According to DFT-HSE06, β-PbO2 (P42/mnm) (+1.5% uniaxial strain along [100]) has a calculated band gap of 0.4 eV. Measurements on unstrained PbO2 (β, P42/mnm) find an optical gap of 1.7 eV.
At the DSH level, Zr3SSe5 (P3m1) (+1% biaxial strain in the (0001) plane) shows a calculated band gap of 1.2 eV.
According to GLLB-SC, GeSi2 (I41/amd) has a calculated band gap of 0.8 eV.
At the HSE06+D3 level, nitrogen (P63/mmc) (+3% uniaxial strain along [11-20]) shows a calculated band gap of 9.2 eV. In the lab, N2 (Pa-3) shows an optical gap of 8.5 eV (film, 6 K, VUV absorption).